DFT results

| Formula | Symmetry | Method | Calculated band gap [eV] | experiment |
|---|---|---|---|---|
| cesium vanadium tungsten oxide (CsVWO₆) | No. 76 | r2SCAN | 2.85 | - |
| KNa₂HSe₂ | No. 186 | HSE06 | 3.04 | - |
| SrHg(SCN)4 | I222 | HSE06 | 3.16 | - |
| fergusonite LaNbO₄ | - | an optimally tuned hybrid with spin-orbit coupling | 5.94 | band gap = 4.35 eV (monoclinic fergusonite, powder, UV-vis diffuse reflectance) |
| CaAlSiO₄(OH) | No. 19 | HSE06 | 7.35 | - |
| wolframite-type MgWO₄ | No. 13 | HSE06 | 4.88 | band gap = 4.06 eV (wolframite, monoclinic) |
| TlSbSe₂ | No. 227 | HSE06 | 0.00 | TlSbSe2 (monoclinic, P21): band gap = 0.82 eV (single crystal) |
| hexagonal Na₃P | - | r2SCAN | 0.95 | - |
| magnesium palladium hydride (MgPd₃H) | No. 221 | r2SCAN | 0.00 | - |
| palladium silver sulfide (PdAg₂S) | No. 63 | HSE06 | 0.00 | - |
| KNa(IO₃)₂ | No. 146 | DD-r2SCANH with spin-orbit coupling | 5.39 | - |
| Cd2B5O9At·H2O | P1 | HSE06 | 3.66 | - |